DFT results

When MgCdSSe in R3m (+2.4% uniaxial strain along [0001], other dimensions held) is calculated with HSE06@PBE, the calculated smallest direct gap is 2.499 eV.

We ran rev-vdW-DF2 on CdSc2SnO6 in P-3m1 and found that its volume per atom is 13.1 Å³/atom.

When cubic PdFe in Pm$\bar{3}$m, #221 is calculated with PBE (remark: not the ground state), the E$_{form}$ is 0.06 eV/atom.

When hexagonal Mg$_2$MoAs$_2$F in P$\bar{6}$m2, #187 is calculated with PET-MAD-S 1.6 (machine-learned potential), the volume per atom is 18.8 Å³/atom.

We ran TPSS on hexagonal K$_3$Mo$_2$O$_7$Br in P6$_3$/mmc, #194 (remark: doubtful: it includes the strain energy of another functional's geometry) and found that its E$_{form}$ is -1.99 eV/atom.

When orthorhombic YHfFe$_2$Co$_2$ in Imm2, #44 is calculated with MACE-MPA-0 (machine-learned potential), the bulk modulus B$_0$ is 125 GPa.

We ran MACE-MPA-0 (machine-learned potential) on orthorhombic GaAlP$_2$ in Pmc2$_1$, #26 and found that its volume per atom is 20.9 Å³/atom.

When rhombohedral MgZnO$_2$ in R3m, #160 ((10$\bar{1}$0)-plane biaxial strain: -2.25%) is calculated with AM05 (remark: without LO-TO splitting), the top zone-centre optical mode is 561 cm^-1.

When monoclinic Co$_2$PtNiSi$_4$ in Pm, #6 is calculated with PBEsol, the volume per atom is 12.4 Å³/atom.

When orthorhombic PdNiSi$_2$ in Pmm2, #25 (-1.5% uniaxial strain parallel to [001]) is calculated with PBEsol, the electronic density of states near the Fermi level (within about 0.4 eV) is 0.273 states/eV per atom, the ΔE vs. the undeformed cell is 2.448 meV per atom and the uniaxial stress σ (positive in tension) is -4.238 GPa.

We ran SevenNet-0 (machine-learned potential) on rhombohedral NaSbSe$_2$ in R$\bar{3}$m, #166 and found that its c$_{44}$ is 17.28 GPa, its Poisson's ratio (Hill) is 0.303, its longitudinal acoustic velocity (polycrystalline average) is 3.561 km s⁻¹, its polycrystalline transverse sound velocity is 1.892 km s⁻¹ and its Θ$_D$ (elastic) is 210.8 K.

We ran r²SCAN+SOC on tetragonal PbZnTe$_2$ in I4/mcm, #140 (at p = 8 GPa) and found that its volume per atom is 25.0 Å³/atom.

When monoclinic InAlO$_3$ in C2/m, #12 is calculated with SevenNet-l3i5+D3(BJ) (machine-learned potential), the volume per atom is 12.0 Å³/atom.

When ceria (CeO$_2$) (+2% uniaxial strain parallel to [110]) is calculated with r2SCAN, the ΔE vs. the undeformed cell is 2.493 meV per atom and the uniaxial stress σ (positive in tension) is 3.248 GPa.

When rhombohedral ScLaBiRuO$_6$ in R3, #146 is calculated with CHGNet 0.3.0 (machine-learned potential), the isotropic shear modulus μ (Hill approximation) is 28.30 GPa, the isotropic Young's modulus in the Voigt–Reuss–Hill (VRH) scheme is 78.33 GPa, the c$_{11}$ is 188.7 GPa, the c$_{12}$ is 130.6 GPa, the c$_{13}$ is 97.13 GPa and the c$_{33}$ is 99.68 GPa.

When tetragonal KIn$_2$CSb in P4mm, #99 ((001)-plane biaxial strain: -1.5%) is calculated with PBE, the ΔE vs. the undeformed cell is 2.603 meV per atom and the avg. in-plane stress (+ = tension) is -0.849 GPa.

We ran PBE on hexagonal Ta$_2$N in P6$_3$/mmc, #194 and found that its electronic density of states near the Fermi level (within about 0.2 eV) is 0.508 states/eV per atom.

We ran SevenNet-l3i5 (machine-learned potential) on tetragonal LiCu$_2$Al$_2$ in P4/nmm, #129 and found that its c$_{11}$ is 47.26 GPa, its c$_{12}$ is 68.50 GPa, its c$_{13}$ is 61.53 GPa, its c$_{33}$ is 124.4 GPa and its c$_{44}$ is 23.31 GPa.

When Pt2GeSi in Pmn21 (+1% biaxial strain in the (010) plane) is calculated with PET-OMat-S (machine-learned potential), the volume per atom is 16.2 Å³/atom.

We ran PET-MAD-S 1.6 (machine-learned potential) on tetragonal AlHf$_2$VO$_8$ in I$\bar{4}$, #82 and found that its volume per atom is 10.2 Å³/atom.

When tetragonal AgLaNb$_2$O$_7$ in I$\bar{4}$m2, #119 (at p = 5 GPa) is calculated with B3LYP, the calculated smallest direct gap is 2.334 eV.

We ran SevenNet-l3i5+D3(BJ) (machine-learned potential) on ScAlN2 in P3m1 (+1.5% uniaxial strain along [0001], other dimensions held) and found that its ΔE vs. the undeformed cell is 1.707 meV per atom and its uniaxial stress σ (positive in tension) is 2.974 GPa.

When hexagonal NbMo$_2$N$_3$ in P$\bar{6}$m2, #187 ((10$\bar{1}$0)-plane biaxial strain: -1%) is calculated with PBEsol, the calculated electronic band gap is 0.00 eV.

When tetragonal HgZnCrO$_4$ in P4$_3$22, #95 is calculated with PBE+U, the largest atomic spin magnetic moment is 2.250 μ_B.

When Cu3Au-type VIr$_3$ (lattice fixed to that of TaIr$_3$) is calculated with SevenNet-l3i5 (machine-learned potential), the bulk modulus B$_0$ is 216 GPa.

When tetragonal TeSe$_3$ in P4/mmm, #123 (-0.8% uniaxial strain parallel to [001]) is calculated with PET-OMAD-S (machine-learned potential), the volume per atom is 23.9 Å³/atom.

When monoclinic Li$_2$TeO$_3$ in Cc, #9 (ε$_{biax}$ = +1% in the (100) plane, all other strains zero) is calculated with LDA, the electron band mass is 0.88 m_0.

Experimentally, VP (P63/mmc) has a density of 4.7 g/cm³ (hexagonal) and a = 3.18, c = 6.22 Å (NiAs type). We ran PBE on NiAs-type VP in P6$_3$/mmc, #194 and found that its density is 5.094 g/cm^3, its mean nearest-neighbour distance is 2.395 Å, its a is 3.137 Å, its lattice parameter c is 6.267 Å and its average distance from the P site to its 6 nearest neighbors is 2.395 Å.

We ran PET-OMAD-S (machine-learned potential) on rhombohedral Nb$_5$Al$_2$C$_3$ in R$\bar{3}$m, #166 ((0001)-plane biaxial strain: +0.75%) and found that its ΔE vs. the undeformed cell is 1.337 meV per atom and its avg. in-plane stress (+ = tension) is 2.073 GPa.

We ran PBEsol on hexagonal LiNbF$_3$ in P6$_3$/mmc, #194 and found that its E$_{form}$ is -2.01 eV/atom.

Measurements on Pb2BiVO6 (Pc) find a volume of 16.36 Å³/atom (diffraction). We ran PBE on orthorhombic Pb$_2$BiVO$_6$ in Pmm2, #25 and found that its volume per atom is 17.3 Å³/atom.

When tetragonal Sr$_2$Ti$_2$Bi$_2$OF$_2$ in I4/mmm, #139 is calculated with SevenNet-0 (machine-learned potential), the volume per atom is 20.8 Å³/atom.